Simulation summary

SrHfO3 (Pm-3m) (on the lattice of SrTiO3) was studied in GW (G₀W₀@PBE), where its calculated bandgap equals 5.90 eV. Measurements on unstrained SrHfO3 (cubic perovskite, Pm-3m) find a band gap of 6.1 eV. PtFe (R-3m) was studied in DFT (PBEsol), where its calculated bandgap equals 0.00 eV. In the lab, PtFe (P4/mmm) shows a band gap of 0 eV (metallic, no gap). Sn4SSe3 (Pm) was studied in GW (G₀W₀@PBEsol), where its calculated bandgap equals 0.86 eV. When Sn4SSe3 (alloy, Pnma) is measured, the band gap is 0.99 eV (77 K). In4SbAs2P (P-42m) (-3% biaxial strain in the (110) plane) was studied in HSE06 hybrid DFT, where its calculated bandgap equals 0.43 eV. Ga2Sb2SeTe5 (Cm) was studied in r2SCAN+rVV10, where its calculated bandgap equals 0.00 eV. Within PBE0, a two-dimensional crystal of Ga6Te3Se2S (uniaxial ε = +3% along the shortest lattice translation) is found to have a calculated bandgap of 2.32 eV. Within DFT-LDA, MnFe2Ni9 (Cmmm, #65) (+0.8% biaxial strain parallel to (001)) is found to have a calculated bandgap of 0.00 eV. Within HSE06@PBE, wurtzite GaP (P63mc) (+0.75% biaxial strain in the (0001) plane) is found to have a calculated bandgap of 1.89 eV. In the lab, GaP (P63mc) shows a band gap of 2.19 eV (nanostructure, film, 10 K, photoluminescence excitation). Within DFT (PBEsol), hexagonal barium chloride is found to have a calculated bandgap of 4.41 eV. Ta2Nb2TiMoN6 (P-6) was studied in TPSS, where its calculated bandgap equals 0.00 eV. Co3NiCu3Zn (P-6m2, #187) (external pressure of 4 GPa) was studied in RPBE, where its calculated bandgap equals 0.00 eV. Ba2LaTaO6 (C2/m, #12) (+2% equibiaxial strain in (001), other strain components zero) was studied in PBEsol0, where its calculated bandgap equals 5.69 eV.